Computed values

DFT-PBEsol predicts that double perovskite tricalcium tungstate has a calculated smallest direct gap of 3.377 eV.
GW (G0W0 from HSE06) gives BaCaAsH (P63mc, no. 186) (in the BaCaPH lattice) a calculated smallest direct gap of 2.893 eV.
RS-DDH predicts that LiAgCrO4 (I-4, no. 82) (uniaxial strain ε = +3.6% along [001]) has a calculated smallest direct gap of 4.156 eV and a median optical transition energy of 7.543 eV.
MGGAC predicts that HgInTeI (P3m1, no. 156) has a calculated smallest direct gap of 1.774 eV.
HSE06+D3 gives C6H8N8O8 (C2/m, no. 12) (at 6 gigapascals) a calculated smallest direct gap of 1.844 eV and a hole conductivity effective mass (directional harmonic mean) of 0.908 m0.
DFT-PBEsol gives B-type Sc2O3 (C2/m) (at 3 GPa) a calculated smallest direct gap of 3.824 eV. When Sc2O3 (Ia-3) at ambient pressure is measured, the band gap is 6.3 eV.
DFT-HSE06 gives Cs3Na3As2 (P3m1) a calculated smallest direct gap of 0.238 eV.
DFT-r2SCAN predicts that Ga4BPAs4 (Imm2) has a calculated smallest direct gap of 0.496 eV.
DFT-HSE06 gives Zn3Hg5Se4Te4 (Cm, no. 8) a calculated smallest direct gap of 0.181 eV.
SCAN predicts that Ag4AlGa3Te8 (C2) has a calculated smallest direct gap of 0.660 eV.
M05-2X predicts that Cu3NbS4 (copper niobium sulfide) (I-42m, no. 121) (in the Cu3NbSe4 lattice) has a calculated smallest direct gap of 4.480 eV.
DFT-r2SCAN predicts that SnSi4O9 (C2, no. 5) (at 1.5 gigapascals) has a calculated smallest direct gap of 3.751 eV.
DFT-r2SCAN predicts that BaMgAsO4F (C2/c, no. 15) has a calculated smallest direct gap of 4.787 eV.
DFT-HSE06 gives PtSi2O4 (P21/c) a calculated smallest direct gap of 2.186 eV.
DD-PBE0 gives Sb2Si3S9 (P63/m, no. 176) (+2% equibiaxial strain in (0001)) a calculated smallest direct gap of 2.896 eV.
r²SCAN-L gives C28H14F2N4 (P-1, no. 2) a calculated smallest direct gap of 0.248 eV.
DFT-PBEsol gives TaNbO5 (Pm) (+0.8% biaxial strain in the (001) plane) a calculated smallest direct gap of 2.204 eV.
ωB97X gives TlBiSTe (R3m, no. 160) (in the KBiSTe lattice) a calculated smallest direct gap of 4.765 eV.
DFT-HSE06 predicts that NaHSe (sodium hydrogen selenide) (P21/m, no. 11) has a calculated smallest direct gap of 3.502 eV, a polycrystalline shear modulus in the Voigt-Reuss-Hill approximation of 7.19 GPa, a VRH Young's modulus of 19.05 GPa, a Poisson's ratio from the Hill-averaged bulk and shear moduli of 0.324, a longitudinal sound speed in the polycrystalline material of 3.088 km/s and an isotropic aggregate V_S of 1.576 km/s.
HSE03 predicts that Ir2As3N (P21, no. 4) has a calculated smallest direct gap of 0.770 eV.
LAK predicts that WS2 (tungsten disulfide) (P-6m2, no. 187) (at 0.5 gigapascals) has a calculated smallest direct gap of 2.084 eV. Experiment gives WS2 (P63/mmc) a smallest direct gap of 1.97 eV (roughly, as the A exciton's energy, at an unstated temperature, by spectroscopic ellipsometry, on exfoliated multilayer flakes).
OFR2 predicts that AlSe2 (P1, no. 1) has a calculated smallest direct gap of 1.396 eV.
DFT (LDA) gives Sr2Ca2Sb2S (I4/mmm, no. 139) (in the Sr2Ca2Sb2Se lattice) a calculated smallest direct gap of 0.962 eV.
DFT-PBEsol gives Cs5AuO2Te (P4/mmm) (-1.5% uniaxial strain along [001]) a calculated smallest direct gap of 1.274 eV.